We ran r²SCAN on Al2Ni4ScZr (P-6m2, #187) and found that its volume is 14.4 Å³ per atom.
We ran OFR2 on HfPd (Pmma) and found that its volume is 17.6 Å³ per atom.
We ran PET-MAD-S 1.6+D3(BJ) (machine-learned potential) on C3Si2 (C2/m, #12) (uniaxial strain ε = +2% along [100]) and found that its volume is 9.9 Å³ per atom.
We ran HSE on Cd3S2Te2Zn (R3m, #160) (biaxially strained by +1% in the (0001) plane) and found that its volume is 29.0 Å³ per atom.
When Hg3La3Sb4 (I-43d, #220) is calculated with GGA-PBEsol, the volume is 27.8 Å³ per atom.
We ran GGA-PBEsol on La4Cu4O4SSe3 (P4mm) (-0.8% uniaxial strain along [110]) and found that its volume is 17.1 Å³ per atom.
When LaO6PtSb (P-31c, #163) is calculated with HSE, the volume is 13.8 Å³ per atom.
When CuGaSe4Si (Aem2, #39) is calculated with r²SCAN, the volume is 23.4 Å³ per atom.
When CoPtPdSi3 (P4mm) (at 20 GPa) is calculated with r²SCAN, the volume is 11.9 Å³ per atom.
When C2GeSi7 (Imm2, #44) is calculated with HSE, the volume is 15.7 Å³ per atom.
When GaPdY (P-62m, #189) (biaxially strained by -2.4% in the (0001) plane) is calculated with r2SCAN-L, the volume is 19.3 Å³ per atom.
We ran LDA on CoIr2PtSi4 (Pm, #6) and found that its volume is 13.4 Å³ per atom.
When Al8CoGa4La2Pt (I4/mmm, #139) is calculated with PET-OMat-S (machine-learned potential), the volume is 18.8 Å³ per atom.
When Ag2SSe2Sn (Cmc2_1, #36) is calculated with GGA-PBEsol, the volume is 25.7 Å³ per atom.
When Au3Ga6Pd (P3m1, #156) (under 8 GPa) is calculated with GGA-PBEsol, the volume is 17.1 Å³ per atom.
When gold is calculated with PET-OMat-S (machine-learned potential), the volume is 17.9 Å³ per atom. As measured, it has a volume of 16.88 Å³/atom (293 K, diffraction).
We ran r²SCAN on Co4Ge4TiZr3 (Pm, #6) (uniaxial strain ε = +1.6% along [100]) and found that its volume is 15.0 Å³ per atom.
We ran PET-OMat-S (machine-learned potential) on Al4NiSi2Y (R-3m, #166) and found that its volume is 18.3 Å³ per atom.
When AgAs2La2O (C2/m, #12) is calculated with MACE-MPA-0+D3(BJ) (machine-learned potential), the volume is 21.7 Å³ per atom.
When Ta3HfO8 (I4/mmm) is calculated with r²SCAN, the volume is 10.4 Å³ per atom.
When O8Sr6Ta (Fm-3m, #225) (biaxially strained by -2% in the (001) plane) is calculated with r²SCAN, the volume is 17.2 Å³ per atom.
When Hf3N4Zr2 (C2/m, #12) (under 7.5 GPa) is calculated with PET-OMAD-S (machine-learned potential), the volume is 12.4 Å³ per atom.
When C2H2N2O (Pnma, #62) (under 1 GPa) is calculated with rVV10 (remark: doubtful: it relaxed to a cell whose proportions differ from the given one's by over 8%), the volume is 10.1 Å³ per atom.
We ran LDA on Br3C2N (P2_1/c, #14) (under 1.5 GPa) and found that its volume is 20.6 Å³ per atom.